Calculated properties

V2N (space group P-3m1)
functional: r2SCAN+rVV10
near-Fermi-level density of states (DOS, window half-width ≈ 0.2 eV): 0.545 states/eV per atom
mean Fermi speed: 4.149 10⁵ m/s

Ba2PbHfO6 (space group Fm-3m)
functional: PW91
conduction-band effective mass: 0.28 m₀

Sr₂HfPbO₆ (space group P4/mmm, no. 123)
functional: DFT-LDA
remark: doubtful
harmonic mean of the directional hole effective masses: 0.567 m₀

AlB2-type LuB2 (space group P6/mmm), -1% biaxial strain in the (0001) plane
functional: r²SCAN
near-Fermi-level density of states (DOS, window half-width ≈ 0.2 eV): 0.267 states/eV per atom
mean Fermi speed: 7.244 10⁵ m/s
E(ε) − E(0): 3.760 meV atom⁻¹
avg. in-plane stress (+ = tension): -4.851 GPa

TiSn₂S₃Se₃, nanosheet, uniaxial ε = +0.5% along the shortest lattice translation
functional: GGA-PBEsol
remark: doubtful
E_vac − E_F: 5.95 eV

wurtzite GaSb (space group P6₃mc, no. 186), -1% (10-10) biaxial strain
functional: PET-OMAD-S (machine-learned potential)
E(ε) − E(0): 1.701 meV atom⁻¹
avg. in-plane stress (+ = tension): -0.972 GPa

MnPtGe (space group P42/mmc)
functional: MACE-MPA-0 (machine-learned potential)
volume per atom: 18.1 Å³ per atom

SnSi2C3 (space group Cm), -0.75% biaxial strain in the (001) plane
functional: GGA-PBE
maximum first-shell bond length around tin: 2.166 Å
out-of-plane strain ε_⊥ for the (001) orientation: 0.227 %

Cu₃VSeS₃ (space group R3m, no. 160), +0.75% (0001) biaxial strain
functional: r²SCAN
out-of-plane strain ε_⊥ for the (0001) orientation: -0.607 %

PtPdSe₄ (space group P2/m, no. 10)
functional: GGA-PBE
near-Fermi-level density of states (DOS, window half-width ≈ 0.2 eV): 0.348 states/eV per atom

Sr₂HfTiO₆ (space group P4/mmm, no. 123), -2.4% (001) biaxial strain
functional: GGA-PBEsol
remark: doubtful
E(ε) − E(0): 20.95 meV atom⁻¹

Ga₅AlSb₆ (space group P31m, no. 157)
functional: HSE06@PBE
theoretical electronic band gap: 0.71 eV

Ti₂Pt₂GeSi (space group R3m, no. 160), +1.6% (0001) biaxial strain
functional: optB88-vdW
theoretical electronic band gap: 0.76 eV

H₂Sb₂HfO₆ (space group P-3m1, no. 164)
functional: MACE-MPA-0+D3(BJ) (machine-learned potential)
lowest zone-centre optic mode frequency (negative when imaginary): -86.18 cm⁻¹

Sc₂SnO₅ (space group Cmcm, no. 63)
functional: r²SCAN
theoretical lowest direct band-gap energy E_dir: 4.299 eV

Fe₄Co₃Pd (space group Cmmm, no. 65)
functional: PET-OMat-S (machine-learned potential)
bulk modulus B: 169 GPa

Al₃P₂As (space group Imm2, no. 44), +0.8% (001) biaxial strain
functional: HSE06@PBE
theoretical electronic band gap: 2.10 eV

LaYPt4Si4 (space group Cmmm), +0.5% uniaxial strain along [100]
functional: PET-OMAD-S (machine-learned potential)
volume per atom: 17.9 Å³ per atom

rutile TiO₂, -0.75% (100) biaxial strain
functional: GGA-PBEsol
volume per atom: 10.3 Å³ per atom
experiment: unstrained TiO2 (P42/mnm): volume = 10.39 Å³/atom (diffraction)

PtNiGe₂ (space group Pmc2₁, no. 26), -1% uniaxial strain parallel to [001]
functional: GGA-PBE
lattice parameter a: 3.623 Å
b: 6.100 Å
cell parameter along the c axis: 5.528 Å
theoretical density: 10.85 g/cm3
average nearest-neighbor distance: 2.423 Å
d_min(Pt–first shell): 2.466 Å

ZrWMo₄N₆ (space group P3m1, no. 156), uniaxial ε_[1-100] = +3%, ε_⊥ = 0
functional: CHGNet 0.3.0 (machine-learned potential)
E(ε) − E(0): 7.203 meV atom⁻¹
σ_uniaxial (tensile > 0): 7.421 GPa

TaVN₂ (space group P3m1, no. 156)
functional: PET-MAD-S 1.6 (machine-learned potential)
lowest zone-centre optic mode frequency (negative when imaginary): 114.7 cm⁻¹

Ti5SiN8 (space group I-4)
functional: AM05
conduction-band effective mass: 1.27 m₀

In₄NPAs₂ (space group P-42m, no. 111)
functional: PET-OMat-S (machine-learned potential)
polycrystalline shear modulus in the Voigt-Reuss-Hill approximation: 27.93 GPa
Young's modulus E in the Hill approximation: 72.67 GPa
single-crystal elastic constant C11: 86.07 GPa
single-crystal elastic constant C12: 48.23 GPa
single-crystal elastic constant C13: 47.99 GPa
single-crystal elastic constant C33: 87.41 GPa